First-principles data

1. AlCuAgPt (space group Pmmm, orthorhombic), uniaxial strain ε = +1.2% along [001]: PET-OMat-S (machine-learned potential) cell volume per atom 14.8 Å^3/atom
2. Pb₂Sc₂CP₂ (space group P6̄m2, hexagonal): DFT-PBE ρ_calc 6.077 g/cm^3, ⟨dNN⟩ 2.413 angstrom, lattice constant a 3.950 angstrom, cell length c 11.70 angstrom, first-shell ⟨d⟩ at the Pb site 2.490 angstrom
3. ScIn2GaO6 (space group R3), -1.6% uniaxial strain along [11-20]: DFT (LDA) cell volume per atom 11.3 Å^3/atom
4. SnNiAg₂ (space group Fm3̄m, cubic), pressure: 12 GPa: PET-OMat-S (machine-learned potential) cell volume per atom 15.7 Å^3/atom
5. SnSb₂S₂Te₂, sheet, under an in-plane biaxial strain of +0.5%: HSE06@PBE (remark: doubtful) valence band maximum below the vacuum level 4.76 eV
6. tetragonal TiBaO₃, biaxially strained by -3% in the (100) plane: DFT-PBEsol electron effective mass m* 0.60 mₑ; vs experiment: TiBaO3 (P4mm): electron mass 6.5 m_e (n-type)
7. ordered Sc₀.₂₅Ga₀.₇₅N (space group Pm3̄m, cubic), biaxially strained by +1% in the (110) plane: DFT-PBEsol strain energy per atom 2.778 meV/atom, average in-plane stress (σxx + σyy)/2 (tensile > 0) 4.628 GPa
8. SnEuN₂ (space group P3m1, trigonal), (101̄0) biaxial strain, ε∥ = -3%, ε⊥ = 0: DFT-PBE magnetic moment 1.65 μB per atom
9. W3MoSe8 (space group Pmm2), +1.6% uniaxial strain along [100], other dimensions held: HSE06@PBE calculated smallest valence-to-conduction band gap at the same k-point 1.601 eV
10. Ga₃NAs₂ (space group P3m1, trigonal), uniaxial strain ε = +1% along [0001]: DFT-PBE lattice constant a 3.799 angstrom, cell length c 9.475 angstrom, ρ_calc 5.229 g/cm^3, ⟨dNN⟩ 2.236 angstrom, minimum first-shell coordination distance d_min of N 1.968 angstrom, maximum first-shell bond length around nitrogen 1.968 angstrom
11. TiZrHf₂O₈ (space group P4̄2m, tetragonal), biaxially strained by -1% in the (001) plane: PET-OMAD-S (machine-learned potential) cell volume per atom 10.5 Å^3/atom
12. B₄SbP₃ (space group P4̄3m, cubic), biaxially strained by +3% in the (110) plane: HSE06@PBE calculated smallest valence-to-conduction band gap at the same k-point 1.303 eV
13. GaIn₂NAs₂ (space group P3m1, trigonal): DFT-PBEsol formation energy from the elements -0.06 eV/atom
14. ilmenite NaSbO₃ (space group R3̄, rhombohedral), biaxially strained by -1.2% in the (0001) plane: HSE06@PBE calculated smallest valence-to-conduction band gap at the same k-point 4.625 eV; vs experiment: unstrained NaSbO3 (ilmenite, R-3): band gap 3.6 eV
15. CaHCl (space group P6₃/mmc, hexagonal): PET-OMAD-S (machine-learned potential) cell volume per atom 16.4 Å^3/atom; vs experiment: CaHCl (P4/nmm): volume 16.96 Å³/atom (diffraction)
16. γ-GaSe (space group R3m, rhombohedral): PBE+D3(BJ) lattice constant a 3.773 angstrom, cell length c 23.80 angstrom, ρ_calc 5.051 g/cm^3, ⟨dNN⟩ 2.459 angstrom, minimum Ga–neighbor distance d_min 2.443 angstrom; vs experiment: a = 3.755, c = 23.92 Å (γ); GaSe (hexagonal): density 5.03 g/cm³ (300 K)
17. Zn₃MgS₃Te (space group P3m1, trigonal), uniaxial ε_[112̄0] = +3%, ε⊥ = 0: LAK calculated smallest valence-to-conduction band gap at the same k-point 1.002 eV
18. AlIn₃P₂As₂ (space group Pmm2, orthorhombic): PBE+D3(BJ) cell volume per atom 25.4 Å^3/atom
19. SnWS₄ (space group Cmmm, orthorhombic): PET-OMat-S (machine-learned potential) (remark: doubtful: it relaxed to a cell whose proportions differ from the given one's by over 8%) lowest zone-center optical phonon frequency (negative if imaginary) -69.44 cm-1
20. ordered AlSe₀.₅S₀.₅, sheet, under an in-plane biaxial strain of -2%: MACE-MPA-0 (machine-learned potential) strain energy per atom 8.503 meV/atom, mean normal membrane stress (tension positive) -2.480 N/m
21. ordered SnS₀.₅Se₀.₅, sheet, keeping the Ge₂SSe lattice: LAK calculated Eg 1.34 eV
22. Fe₂Mn (space group C2/m, monoclinic), biaxially strained by -0.75% in the (001) plane: PET-OMat-S (machine-learned potential) cell volume per atom 11.1 Å^3/atom
23. ordered Mg₀.₅Zn₀.₅Se (space group P3m1, trigonal): optB88-vdW formation energy from the elements -1.05 eV/atom
24. Na₃Cl₂F (space group I4/mmm, tetragonal), keeping the Ag₃Cl₂F lattice: GW (G0W0@PBE) calculated Eg 8.29 eV
25. In₃PAs₂ (space group P3m1, trigonal), keeping the In₃PSb₂ lattice: DFT (r2SCAN) ⟨dNN⟩ 2.728 angstrom, average of the 4 shortest interatomic distances from the As site 2.764 angstrom
26. Hf4Zr4C3N5 (space group Cm), +3.6% shear strain between [100] and [010]: vdW-DF-C09 density of states N(E) averaged over approximately EF ± 0.4 eV 0.260 states/eV per atom, strain energy per atom 10.44 meV/atom, shear stress σs 7.708 GPa
27. ordered SnS₁.₂₅Se₀.₇₅ (space group Cm, monoclinic): DFT-PBE (remark: doubtful: it includes the strain energy of another functional's geometry) formation energy from the elements -0.41 eV/atom
28. Nb₂MgS₆ (space group P4₂/mnm, tetragonal): DFT-PBEsol calculated Eg 0.00 eV
29. CaPbTe2 (space group P4/mmm), +2.4% biaxial strain in the (001) plane, other dimensions held: optB88-vdW electron effective mass m* 0.15 mₑ
30. GeBiSbTe4 (space group C2/m), +0.5% biaxial strain in the (010) plane: DFT (r2SCAN) maximum first-shell bond length around germanium 2.996 angstrom, lattice strain Δd/d0 of the (010) planes -0.402 %
31. Ru₂AsS (space group Pmm2, orthorhombic), pressure: 15 GPa: DFT (LDA) lattice constant a 2.813 angstrom, b 3.508 angstrom, cell length c 5.528 angstrom, ρ_calc 9.409 g/cm^3, ⟨dNN⟩ 2.340 angstrom, minimum first-shell coordination distance d_min of Ru 2.271 angstrom
32. ordered Ge₀.₅Si₀.₅O₂ (space group Cmmm, orthorhombic), uniaxial strain ε = -1.5% along [100]: DFT-PBEsol cell volume per atom 8.5 Å^3/atom